{"formula": "ordered GeS0.5Se0.5", "sg": "#11", "case": "2D slab, 3L", "observed": "bulk GeS0.5Se0.5 (alloy, Pnma): band gap = 1.38 eV (polarised absorption and photoreflectance)", "xc": "HSE06@PBE", "calculated electronic band gap [eV]": 1.56}
{"formula": "ordered W0.5Mo0.5Te2", "sg": "#8", "xc": "r2SCAN", "calculated electronic band gap [eV]": 0.82}
{"formula": "Th2S3-type Ti2O3(100) slab", "case": "15.8 Å thick film", "observed": "bulk Ti2O3 (corundum): band gap = 0.1 eV (approximate, low-temperature semiconducting phase)", "xc": "LDA", "calculated electronic band gap [eV]": 0.00}
{"formula": "Al3PAs2(11-20) slab", "sg": "#156", "case": "9.9 Å thick film", "xc": "r²SCAN+D3(BJ)", "calculated electronic band gap [eV]": 1.13}
{"formula": "TaYO4", "sg": "#4", "observed": "TaYO4 (phase not stated): optical gap = 5.0 eV (luminescence excitation spectrum)", "xc": "PBE0@PBE", "calculated electronic band gap [eV]": 5.73}
{"formula": "vulcanite (CuTe)", "sg": "#59", "case": "2D slab, 3L", "xc": "r²SCAN+D3(BJ)", "calculated electronic band gap [eV]": 0.00}
{"formula": "TlPbI3", "sg": "Cmcm", "observed": "band gap = 2.3 eV", "xc": "HSE06@PBE", "calculated electronic band gap [eV]": 2.76}
{"formula": "SnHfGeSi3N8", "sg": "#6", "xc": "HSE06@PBE", "calculated electronic band gap [eV]": 3.24}
{"formula": "Bi3SbTe6", "sg": "#6", "case": "2D slab, 2L", "xc": "LDA", "calculated electronic band gap [eV]": 0.41}
{"formula": "w-BN(11-20) slab", "case": "6.4 Å thick film", "observed": "bulk BN (hexagonal, P63/mmc): band gap = 6.4 eV (approximate)", "xc": "PBEsol", "calculated electronic band gap [eV]": 3.55}
{"formula": "CrNaSe2(11-20) slab", "sg": "#166", "case": "7.6 Å thick film", "xc": "PBE", "remark": "doubtful: the gap is so narrow that the bands may be crossed or inverted", "calculated electronic band gap [eV]": 0.08}
{"formula": "HPbOCl", "sg": "C2/m", "xc": "LAK", "calculated electronic band gap [eV]": 3.54}
{"formula": "HfSe2", "case": "sheet", "xc": "LDA", "calculated electronic band gap [eV]": 0.75}
{"formula": "ordered Sc0.5Al0.5N(110) slab", "sg": "#123", "case": "19.3 Å thick film", "xc": "PBEsol", "calculated electronic band gap [eV]": 0.95}
{"formula": "TiCs2Cl4Br2", "sg": "#44", "xc": "HSE06", "calculated electronic band gap [eV]": 2.80}
{"formula": "2H-CdI2", "case": "2D slab, 2L", "observed": "CdI2 (P-3m1): band gap = 3.48 eV (an indirect gap, at 77 K, by optical absorption, on a single crystal)", "xc": "PBE+D3(BJ)", "calculated electronic band gap [eV]": 2.36}
{"formula": "Bi4Sb2STe8", "sg": "#12", "case": "2D slab, 1L", "xc": "PBE", "calculated electronic band gap [eV]": 0.74}
{"formula": "Zr2HfS6", "sg": "#12", "case": "2D slab, 2L", "xc": "HSE06@PBE", "calculated electronic band gap [eV]": 1.98}
{"formula": "ordered Sn0.5Ge0.5Se0.5Te0.5(11-20) slab", "sg": "#160", "case": "6.4 Å thick film", "xc": "HSE06@PBE", "calculated electronic band gap [eV]": 0.94}
{"formula": "ordered Hf0.5Ti0.5O2(100) slab", "sg": "#31", "case": "7.8 Å thick film", "observed": "Hf0.5Ti0.5O2 (orthorhombic, Pbcn): optical gap = 3.42 eV (nanostructure, nanocrystalline sputtered film, allowed indirect transition, optical transmission)", "xc": "HSE06", "calculated electronic band gap [eV]": 5.54}
{"formula": "KO3Cl", "case": "(010) film, about 8 Å thick, with S for the outermost O", "xc": "PBEsol", "calculated electronic band gap [eV]": 3.40}
{"formula": "InAlPAs", "sg": "R3m", "case": "(11-20) surface, 8.2 Å film", "xc": "PBEsol", "calculated electronic band gap [eV]": 1.31}
{"formula": "Sc2InN3", "sg": "Pmmm", "xc": "HSE06", "calculated electronic band gap [eV]": 1.75}
{"formula": "ordered W0.5Mo0.5S2", "sg": "#8", "case": "2D slab, 1L", "observed": "W0.5Mo0.5S2 (alloy, P63/mmc): optical gap = 1.87 eV (1 layer, reflectance contrast at room temperature)", "xc": "HSE06@PBE", "calculated electronic band gap [eV]": 2.35}